{"formula": "ZnSc2(100)", "sg": "No. 139", "case": "film 8.1 angstroms in thickness", "xc": "LDA", "workfunction [eV]": 2.76}
{"formula": "Cr2W", "case": "(10-10) film, approx. thickness 8 Å, V instead of the outermost Cr", "xc": "HSE06", "workfunction [eV]": 4.51}
{"formula": "ZnRhTi(11-20)", "sg": "No. 164", "case": "film 4.3 angstroms in thickness", "xc": "r2SCAN", "workfunction [eV]": 4.06}
{"formula": "1T-PdSe2(11-20)", "case": "film 9.4 angstroms in thickness", "xc": "PBEsol", "workfunction [eV]": 4.74, "measured": "PdSe2 (puckered pentagonal layered, Pbca): work function = 4.88 eV (film, 20 layers, Kelvin probe force microscopy)"}
{"formula": "La4CaN4(100)", "sg": "No. 87", "case": "film 8.2 angstroms in thickness", "xc": "HSE06", "workfunction [eV]": 1.91}
{"formula": "IrLa(10-10)", "sg": "No. 194", "case": "film 3.8 angstroms in thickness", "xc": "vdW-DF-cx", "workfunction [eV]": 1.86}
{"formula": "GaIr2Ca2(100)", "sg": "No. 71", "case": "film 6.0 angstroms in thickness", "xc": "TM", "workfunction [eV]": 3.73}
{"formula": "InPtY2", "case": "(110) film, about 10 Å thick, orientation given in the ordered crystal's axes, with aluminum in place of the outermost indium", "xc": "HSE06", "workfunction [eV]": 3.41}
{"formula": "NbZrHfS6", "case": "sheet", "xc": "HSE12s", "workfunction [eV]": 5.49}
{"formula": "AlZn2PdY4(10-10)", "sg": "No. 166", "case": "film 4.3 angstroms in thickness", "xc": "r2SCAN", "workfunction [eV]": 3.15}
{"formula": "Au2SbTe(11-20)", "sg": "No. 166", "case": "film 8.1 angstroms in thickness", "xc": "LDA", "workfunction [eV]": 4.84}
{"formula": "SrCa2In2Ge", "sg": "Cmcm", "case": "(010) surface, 11.7 Å film", "xc": "HSE06", "workfunction [eV]": 2.77}
{"formula": "Ba2MgAu", "sg": "P4/mmm", "case": "(110) surface, 5.7 Å film", "xc": "HSE06", "workfunction [eV]": 2.19}
{"formula": "Al5CuNi2Ti2(100)", "sg": "No. 127", "case": "film 13.0 angstroms in thickness", "xc": "HSE06", "workfunction [eV]": 4.41}
{"formula": "Cu4Rh3(110)", "sg": "No. 139", "case": "film 3.8 angstroms in thickness", "xc": "PBEsol", "workfunction [eV]": 5.09}
{"formula": "RuRh8", "sg": "I4/mmm", "case": "(100) surface, 4.0 Å film", "xc": "r2SCAN", "workfunction [eV]": 4.25}
{"formula": "V2S", "sg": "No. 129", "case": "sheet, 2L", "xc": "r2SCAN+D3(BJ)", "workfunction [eV]": 4.35}
{"formula": "Zn6CuZr2", "case": "(0001) film, approximately 11 Å thick, indexed in the unit cell of the ordered structure", "xc": "PBEsol", "workfunction [eV]": 4.53}
{"formula": "IrMo", "case": "(110) film, approx. thickness: 10 Å, orientation: {100} (parent cubic basis), substitution: Rh for outermost Ir", "xc": "vdW-DF3-opt2", "workfunction [eV]": 4.73}
{"formula": "Mo4W2TaTi2(001)", "sg": "No. 12", "case": "film 13.4 angstroms in thickness", "xc": "HSE12s", "workfunction [eV]": 4.63}
{"formula": "MoRhPt", "sg": "I4mm", "case": "(110) surface, 5.8 Å film", "xc": "r2SCAN", "workfunction [eV]": 4.94}
{"formula": "Ni2RhFe(100)", "sg": "No. 139", "case": "film 5.3 angstroms in thickness", "xc": "HSE12s", "remark": "doubtful", "workfunction [eV]": 4.33}
{"formula": "TaMo3", "sg": "P4/nmm", "case": "(101) surface, 9.2 Å film", "xc": "r2SCAN+SOC", "workfunction [eV]": 3.81}
{"formula": "Pd2LaMgGe2(10-10)", "sg": "No. 164", "case": "film 11.2 angstroms in thickness", "xc": "r2SCAN+SOC", "workfunction [eV]": 4.39}
{"formula": "CsCl-type AlPt(110)", "case": "film 6.5 angstroms in thickness", "xc": "PBEsol", "workfunction [eV]": 4.84}
{"formula": "ZrHf2O(100)", "sg": "No. 52", "case": "film 8.3 angstroms in thickness", "xc": "r2SCAN", "workfunction [eV]": 3.49}
{"formula": "Ni4Co3Fe2(100)", "sg": "No. 12", "case": "film 10.0 angstroms in thickness", "xc": "r2SCAN", "workfunction [eV]": 4.30}
{"formula": "Ga2Mn2Ge(10-10)", "sg": "No. 164", "case": "film 10.6 angstroms in thickness", "xc": "HSE06", "remark": "doubtful", "workfunction [eV]": 4.35}
{"formula": "In2RhBa", "case": "(001) film, approx. thickness 8 Å, Ga instead of the outermost In", "xc": "SCAN+rVV10", "workfunction [eV]": 3.71}
{"formula": "AgFeZr4(101)", "sg": "No. 124", "case": "film 8.4 angstroms in thickness", "xc": "r2SCAN", "workfunction [eV]": 3.48}
{"formula": "Zn2SnCdTe4(100)", "sg": "No. 12", "case": "film 6.8 angstroms in thickness", "xc": "HSE06", "workfunction [eV]": 4.77}
{"formula": "FeCo5", "sg": "P-3m1", "case": "(10-10) surface, 13.6 Å film", "xc": "HSE06", "remark": "doubtful: the cells may differ in a second way, such as a distortion that only some of them made, so their differences needn't come from the stated change", "workfunction [eV]": 4.68}